Simulation summary

In experiments on Li2Ti6O13 (C2/m), the band gap is 3.52 eV (powder). At the rSCAN level, Li2Ti6O13 in C2/m, no. 12 shows a computed largest E_g near the Fermi energy of 3.399 eV and a computed energy gap between occupied and unoccupied states of 3.399 eV.
According to AM05, a neutral Al-site vacancy (V_Al) (4-fold site) in ScNi2Al3 in P63/mmc, no. 194 (48-atom supercell) has a density of electronic states g(E) within roughly 0.4 eV on either side of the Fermi level of 0.429 states/eV per atom.
According to MS1, substitutional Ru on the Fe site (Ru_Fe) in MnFe2Al in I4/mmm, no. 139 (1/16 substitution) (remark: doubtful: the cells may be in different spin or electronic states, so their differences needn't come from the stated change) has a highest spin magnetic moment among all atomic sites of 2.187 μ_B.
At the BEEF-vdW level, NbW3Mo8(010) surface in Cmmm, no. 65 (14.1 Å thin film) shows a density of electronic states g(E) within roughly 0.2 eV on either side of the Fermi level of 0.736 states/eV per atom.
According to optB88-vdW, SrCaCuSb in I-4m2, no. 119 has a Debye characteristic temperature from elastic data of 242.2 K.
At the HSE06 level, TiNb3Ga2 in Cmmm, no. 65 (remark: doubtful: it includes the strain energy of another functional's geometry) shows a formation enthalpy of -0.32 eV/atom.
At the HISS level, a slab model of the (100) surface of BeTl2SiTe4 (ca. 8 Å thick, in the ordered crystal's own setting) shows a computed energy gap of 1.14 eV.
At the HISS level, GaAl4As2Sb3(100) surface in I-4m2, no. 119 (6.3 Å thin film) shows a computed energy gap of 0.68 eV.
According to PBEsol, TiAlBr2Cl4 in P-1, no. 2 has a density of electronic states g(E) within roughly 0.4 eV on either side of the Fermi level of 0.439 states/eV per atom, a spin polarisation of the electronic states near the Fermi level of 92.97 % and a highest spin magnetic moment among all atomic sites of 0.815 μ_B.
According to HSE03, neutral antisite Ca on the Al sublattice (Ca_Al) (next to 6 Al and 4 Ni) in CaNi5Al7 in Imm2, no. 44 (26-atom supercell) has a density of electronic states g(E) within roughly 0.4 eV on either side of the Fermi level of 0.377 states/eV per atom.
At the PBEsol level, YZr3C2S2(11-20) surface in P3m1, no. 156 (8.6 Å thin film) shows an E_surf of 2.17 J/m^2.
At the r2SCAN level, neutral antisite Pd on the Ge sublattice (Pd_Ge) in HfPdGe in P63mc, no. 186 (36-atom supercell) shows a density of electronic states g(E) within roughly 0.4 eV on either side of the Fermi level of 0.310 states/eV per atom.